Calculations on CsCl-type AlIr with DFT (r2SCAN) yield a lattice constant a of 2.994 Å. Experimentally, AlIr (Pm-3m) has a = 2.988 Å (B2, Ir-rich, nominal 49 at.% Al, ingot alloy, XRD). With DFT (LDA), we obtain for polar orthorhombic (Pca21) ZrO2 with Nd on 6.25% of the cation sites and compensating vacancies on 1.56% of the O sites (stress-free, one quasi-random Zr30Nd2O63 cell) (remark: not checked against measurements) a lattice constant a of 5.234 Å, a lattice constant b of 5.039 Å and a lattice constant c of 5.069 Å. With DFT (r2SCAN), we obtain for NiHf6Sb2 (P-62m) a lattice constant a of 7.671 Å and a lattice constant c of 3.618 Å. In the lab, it shows a = 7.656, c = 3.621 Å (single crystal, single-crystal X-ray diffraction). Calculations on the 8-formula-unit SrTiO3 perovskite supercell with 1 Hf substituted for Ti (stress-free, space group R3, pseudocubic axes a ≤ b ≤ c) with DFT (LDA) (remark: not checked against measurements) yield a lattice constant a of 3.881 Å, a lattice constant b of 3.881 Å, a lattice constant c of 3.881 Å, a volume per formula unit of 58.45 Å³, a mean bond angle at the anions that join octahedra of 166.9 degrees and a largest deviation of a cell angle from 90° of 0.2 degrees. Calculations on wurtzite Al0.67Sc0.33N doped with 8.33% Ga on the cation sites ((0001) film, +2% epitaxial strain, one Al28Sc16Ga4N48 SQS supercell) with DFT (r2SCAN) (remark: not checked against measurements) yield a lattice constant a of 3.334 Å and a lattice constant c of 4.908 Å. With DFT (LDA), we obtain for wurtzite Zn0.67Mg0.33O with Be on 8.33% of the cation sites (stress-free, one quasi-random Zn28Mg16Be4O48 cell) (remark: not checked against measurements) a lattice constant a of 3.162 Å and a lattice constant c of 5.043 Å. Calculations on Mg-Zr co-doped h-BN-like AlN (12.5% Mg, 12.5% Zr of cation sites), constrained to be planar (σ = 0, single SQS configuration, Al36Mg6Zr6N48) with DFT (LDA) (remark: not checked against measurements) yield a lattice constant a of 3.367 Å and a lattice constant c of 4.225 Å. With DFT (PBEsol), we obtain for a perovskite SrTiO3/CaTiO3 (001) superlattice (1 and 1 cation planes in turn, stress-free, space group Pmc21, pseudocubic axes a ≤ b) (remark: not checked against measurements) a lattice constant a of 3.861 Å, a lattice constant b of 3.861 Å, a lattice constant c of 3.840 Å, a volume per formula unit of 57.24 Å³, a mean bond angle at the anions that join octahedra of 160.2 degrees and a largest deviation of a cell angle from 90° of 0.3 degrees. With hybrid DFT (HSE06), we obtain for polar Pca2₁ HfO2 containing Tm on 12.5% of cation sites together with compensating O-site vacancies on 3.12% of O sites (σ = 0, single SQS configuration, Hf28Tm4O62) (remark: not checked against measurements) a lattice constant a of 5.253 Å, a lattice constant b of 5.068 Å and a lattice constant c of 5.118 Å. Calculations on Sr2LiGe3 (Fddd) (a is the shortest and c the longest lattice vector) with DFT (r2SCAN) yield a lattice constant a of 8.661 Å, a lattice constant b of 15.055 Å and a lattice constant c of 18.379 Å. Calculations on B2 ZnAu (Pm-3m) with DFT (PBEsol) (remark: the lattice has imaginary phonons at 295 K in one or more functionals) yield a lattice constant a of 3.1285 Å. Measurements on it find a = 3.147 Å (diffraction). With hybrid DFT (HSE06), we obtain for hexagonal wurtzite Zn0.67Mg0.33O with 2.08% oxygen deficiency in the form of uncompensated vacancies (σ = 0, single SQS configuration, Zn32Mg16O47) (remark: not checked against measurements) a lattice constant a of 3.248 Å and a lattice constant c of 5.168 Å. Calculations on wurtzite AlN with carbon and oxygen impurities occupying 2.08% and 2.08% of the anion sublattice, respectively (no applied stress or strain, modeled with an Al48CN46O cell) with DFT (PBEsol) (remark: not checked against measurements) yield a lattice constant a of 3.119 Å and a lattice constant c of 4.985 Å. With DFT (r2SCAN), we obtain for wurtzite Al0.67Sc0.33N in which Hf replaces 4.17% of the cations and C replaces 4.17% of the anions (σ = 0, single SQS configuration, Al30Sc16Hf2C2N46) (remark: not checked against measurements) a lattice constant a of 3.304 Å and a lattice constant c of 4.974 Å. With DFT (LDA), we obtain for a (110)-oriented rock-salt MgO/BeO superlattice (5 and 1 cation planes in turn, stress-free, space group Pm, pseudocubic axes a ≤ b) (remark: not checked against measurements) a lattice constant a of 4.117 Å, a lattice constant b of 4.117 Å, a lattice constant c of 4.182 Å, a volume per formula unit of 17.72 Å³ and a largest deviation of a cell angle from 90° of 1.0 degrees. With r2SCAN+rVV10, we obtain for the Sr3Ti2O7 member of the Ruddlesden-Popper homologous series (pseudomorphic (001) layer, in-plane strain ε_xx = ε_yy = +1%, I4/mmm, indexed on the ideal RP cell with b ≥ a) (remark: not checked against measurements) a lattice constant a of 3.929 Å, a lattice constant b of 3.929 Å, a lattice constant c of 20.162 Å, a volume per formula unit of 155.66 Å³ and a mean bond angle at the anions that join octahedra of 178.5 degrees. Calculations on polar Pca2₁ ZrO2 containing Fe on 12.5% of cation sites together with compensating O-site vacancies on 3.12% of O sites (σ = 0, single SQS configuration, Zr28Fe4O62) with DFT (r2SCAN) (remark: not checked against measurements) yield a lattice constant a of 5.281 Å, a lattice constant b of 5.057 Å and a lattice constant c of 5.094 Å. Calculations on epsilon-CoSi with DFT (r2SCAN) yield a lattice constant a of 4.3824 Å. Experimentally, it has a = 4.444 Å (cubic chiral B20 (FeSi type), single crystal, 300 K, single-crystal X-ray diffraction). With DFT (PBEsol), we obtain for polar orthorhombic (Pca21) ZrO2 with V on 12.5% of the cation sites and N on 6.25% of the anion sites (stress-free, one quasi-random Zr28V4O60N4 cell) (remark: not checked against measurements; a more distorted form of the stress-free polar phase is lower) a lattice constant a of 5.298 Å, a lattice constant b of 5.024 Å and a lattice constant c of 5.060 Å. Calculations on magnesium and titanium co-doped AlN, rocksalt phase, at 16.7% and 16.7% of the cation sites, respectively (σ = 0, single SQS configuration, Al32Mg8Ti8N48) with DFT (LDA) (remark: not checked against measurements) yield a lattice constant a of 4.086 Å. Calculations on wurtzite BeO with Mg on 50% of the cation sites (stress-free, one quasi-random Be24Mg24O48 cell) with hybrid DFT (HSE06) (remark: not checked against measurements) yield a lattice constant a of 3.043 Å and a lattice constant c of 4.541 Å. With DFT (r2SCAN), we obtain for polar orthorhombic (Pca21) ZrO2 with Sc on 6.25% of the cation sites and compensating vacancies on 1.56% of the O sites ((001) film at -1% biaxial strain, one quasi-random Zr30Sc2O63 cell) (remark: not checked against measurements) a lattice constant a of 5.223 Å, a lattice constant b of 5.020 Å and a lattice constant c of 5.139 Å. Calculations on wurtzite-type Al0.75Sc0.25N substituted with magnesium on 18.8% of the cation sites and compensating nitrogen vacancies on 6.25% of the nitrogen sites (σ = 0, single SQS configuration, Al27Sc12Mg9N45) with hybrid DFT (HSE06) (remark: not checked against measurements) yield a lattice constant a of 3.334 Å and a lattice constant c of 4.826 Å. With DFT (LDA), we obtain for the 8-formula-unit perovskite SrHfO3 cell containing 1 Mg in place of Hf and 1 vacant O site (stress-free P1 cell, most stable ordering found, pseudocubic frame with a ≤ b ≤ c) (remark: not checked against measurements) a lattice constant a of 4.023 Å, a lattice constant b of 4.025 Å, a lattice constant c of 4.032 Å, a volume per formula unit of 65.29 Å³, a mean bond angle at the anions that join octahedra of 156.3 degrees and a largest deviation of a cell angle from 90° of 0.3 degrees. Calculations on TiO2:Y (rutile, 2 Y_Ti + 1 V_O in 8 f.u.) (most stable of the arrangements considered, (110) epilayer, +2% equibiaxial strain, symmetry Imm2, ideal rutile lattice directions, a no longer than b) with r2SCAN+rVV10 (remark: not checked against measurements; for one orientation of the dopants) yield a lattice constant a of 4.751 Å, a lattice constant b of 4.751 Å, a lattice constant c of 3.205 Å, a volume per formula unit of 36.08 Å³ and a largest deviation of a cell angle from 90° of 4.1 degrees. With DFT (PBEsol), we obtain for polar Pca2₁ Hf0.5Zr0.5O2 with cation-site fractions of 3.12% Sc and 3.12% Ta (σ = 0, single SQS configuration, Hf15Zr15ScTaO64) (remark: not checked against measurements) a lattice constant a of 5.237 Å, a lattice constant b of 5.028 Å and a lattice constant c of 5.051 Å. With DFT (PBEsol), we obtain for anatase-phase TiO2 with 1 Y substituted for Ti and 1 H inserted interstitially in a cell of 16 formula units (lowest-energy config. found, stress = 0, SG Pm, ideal anatase axes a ≤ b) (remark: not checked against measurements) a lattice constant a of 3.790 Å, a lattice constant b of 3.795 Å, a lattice constant c of 9.735 Å, a volume per formula unit of 35.01 Å³ and a largest deviation of a cell angle from 90° of 0.4 degrees. With DFT (r2SCAN), we obtain for layered hexagonal (held flat) AlN with Sc on 25% of the cation sites, with the dopants confined to every second basal plane (stress-free, Al36Sc12N48 cell) a lattice constant a of 3.404 Å and a lattice constant c of 4.256 Å. With DFT (PBEsol), we obtain for wurtzite ZnO alloyed with Li and Ga at 8.33% and 8.33% of the cation sites, respectively (σ = 0, single SQS configuration, Zn40Li4Ga4O48) (remark: not checked against measurements) a lattice constant a of 3.222 Å and a lattice constant c of 5.180 Å. With DFT (r2SCAN), we obtain for Ni3Mg2Si Laves phase a lattice constant a (hexagonal axes) of 4.949 Å and a lattice constant c (hexagonal axes) of 10.970 Å. Calculations on TiO2:Al (rutile, 2 Al_Ti + 1 V_O in 16 f.u.) (most stable candidate in the search, +1% biaxially strained (100) layer with P1 symmetry, rutile prototype axes) with r2SCAN+rVV10 (remark: not checked against measurements; the rutile cell can't hold a distortion that may lower it) yield a lattice constant a of 4.515 Å, a lattice constant b of 4.614 Å, a lattice constant c of 2.970 Å, a volume per formula unit of 30.94 Å³ and a largest deviation of a cell angle from 90° of 1.1 degrees. Calculations on magnesium and hafnium co-doped GaN, rocksalt phase, at 16.7% and 16.7% of the cation sites, respectively (σ = 0, single SQS configuration, Ga32Mg8Hf8N48) with DFT (PBEsol) (remark: not checked against measurements) yield a lattice constant a of 4.309 Å.